Simulation summary

compound  space group  system  method  remark  result  observed
A15 Zr3Au  Pm-3n  -  r2SCAN+SOC  -  volume 21 Å^3/atom  volume = 20.64 Å³/atom (diffraction)
Sb2S3  P-3m1  -  r2SCAN+rVV10  -  calculated Eg^dir 0.605 eV  Sb2S3 (Pnma): smallest direct gap = 1.72 eV (single crystal, optical absorption)
TaSi2C3  P3m1  -  HSE06 hybrid DFT  -  calculated bandgap energy 0.0 eV  -
ordered Hf0.25Zr0.75S2  Pm  -  HSE06+D3(BJ)  -  volume 22 Å^3/atom  -
CaCoCu2  R3m  -  HSE06 hybrid DFT  without LO-TO splitting  highest phonon wavenumber at q = 0 (without LO–TO splitting) 224 cm-1  -
BaSnF6  R-3m  -2% uniaxial strain along [11-20]  DFT (PBEsol)  -  ΔE vs. the undeformed cell 1.174 meV per atom; uniaxial stress (tension positive) -1.231 GPa  -
Ti2CAs  P6_3/mmc  -  r2SCAN meta-GGA  -  volume 13 Å^3/atom  -
Ta2SiC  R-3m  -  r2SCAN meta-GGA  -  calculated bandgap energy 0.0 eV  -
SrAg2Al2  I4/mmm  -  HSE06 hybrid DFT  -  calculated bandgap energy 0.0 eV  -
TiAuNiAl  F-43m  -  optB88-vdW  -  ΔEf -0.5 eV atom⁻¹  -
TaW3Nb2  Cmm2  -  r2SCAN meta-GGA  -  ρ(300 K) 14 uOhm cm  -
Zr2AgAl  P4/mmm  +1.5% uniaxial deformation along [110], cell otherwise fixed  DFT-LDA  -  calculated bandgap energy 0.0 eV  -
BAl3P3As  Pmm2  -  DFT (PBEsol)  -  orientationally averaged effective hole mass (harmonic average) 0.308 m₀; G_VRH 51.13 GPa; Young's modulus (Voigt–Reuss–Hill average) 129.9 GPa; ν_VRH 0.270; empirically estimated Vickers hardness 7.721 GPa  -
D03 Fe3Ga  -  -  WC  -  density of states within about 0.2 eV of the Fermi energy 1.012 states/eV per atom; average Fermi velocity 2.387 10⁵ m/s; spin polarisation of the electronic states near the Fermi level -46.00 %; largest on-site spin moment 2.436 μB  ordered moment = 2.5 μB (for Fe)
SrRh2B2N  I4/mmm  at a pressure of 10 GPa  HSEsol  -  calculated bandgap energy 0.0 eV  -
PtCu  P4/nmm  -  DFT-LDA  -  calculated bandgap energy 0.0 eV  -